Computed values

compound, symmetry, case, functional, remark, result, lab value
SiSn, F-43m, -, GFN1-xTB (tight binding), -, cell volume per atom 27.4 Å³/atom, -
Mn3Ni3AsP2, P-6, -, SevenNet-l3i5 (machine-learned potential), not the ground state, c44 64.84 GPa, -
InN, -, -, PET-OMat-S (machine-learned potential), without LO-TO splitting, ω_max(Γ) 536 cm-1, "InN (F-43m): highest zone-centre phonon = 457 cm⁻¹ (film, Raman scattering)"
BiAl2Ni4Sb, Pm, under uniaxial strain of -0.5% in the [001] direction, DFT-LDA, -, cell volume per atom 14.4 Å³/atom, -
ordered Y3Al0.5Ga0.5C, Fm-3m, -, r2SCAN+rVV10, -, aggregate compressional wave velocity VP 6.175 km s⁻¹; transverse wave speed cT in a polycrystalline solid 3.885 km s⁻¹; θD^el 447.9 K, -
V2HfCo2, I4/mmm, -, DFT (PBEsol), -, ΔEf 0.06 eV atom⁻¹, -
MoVC2, P-3m1, -, DFT (PBEsol), -, ΔEf -0.12 eV atom⁻¹, -
TlCsClF2, Imm2, -, DFT (PBEsol), -, me* 0.59 m_0, -